{"formula": "orthorhombic silver sulfate", "sg": "Fddd", "xc": "GGA-PBEsol", "V/N [Å3/atom]": 13.6, "measured": "volume 13.40 Å³/atom (diffraction)"}
{"formula": "cubic Laves phase Mo2Hf", "xc": "rev-vdW-DF2", "V/N [Å3/atom]": 17.8, "measured": "volume 17.97 Å³/atom (diffraction)"}
{"formula": "orthorhombic AuLa", "sg": "Pnma", "xc": "PBE+D3", "V/N [Å3/atom]": 26.8}
{"formula": "α-tin selenide", "sg": "Pnma", "xc": "BLYP", "remark": "it relaxed far from the starting structure", "V/N [Å3/atom]": 36.3, "measured": "SnSe (Fm-3m): volume 27.27 Å³/atom (diffraction)"}
{"formula": "tetragonal Pb2RbBr5", "sg": "I4/mcm", "xc": "HSE06+D3", "V/N [Å3/atom]": 30.9, "measured": "volume 32.05 Å³/atom (diffraction)"}
{"formula": "triclinic iron pyroborate", "sg": "P-1", "xc": "r²SCAN0", "V/N [Å3/atom]": 9.9}
{"formula": "La5Ge3", "sg": "P63/mcm", "xc": "rVV10", "V/N [Å3/atom]": 31.1}
{"formula": "2H-WSe2", "sg": "P63/mmc", "xc": "r²SCAN", "V/N [Å3/atom]": 21.9, "measured": "volume 20.15 Å³/atom (diffraction)"}
{"formula": "rock salt strontium sulfide", "sg": "Fm-3m", "xc": "r²SCANh", "V/N [Å3/atom]": 27.5, "measured": "volume 27.27 Å³/atom (diffraction)"}
{"formula": "C15 V2Hf", "xc": "r²SCANh", "V/N [Å3/atom]": 17.2, "measured": "volume 16.54 Å³/atom (diffraction)"}
{"formula": "β-AuTi3", "xc": "HSEsol", "V/N [Å3/atom]": 16.0, "measured": "volume 16.54 Å³/atom (diffraction)"}
{"formula": "B2 PtSc", "xc": "PBE0", "V/N [Å3/atom]": 17.8, "measured": "volume 17.48 Å³/atom (diffraction)"}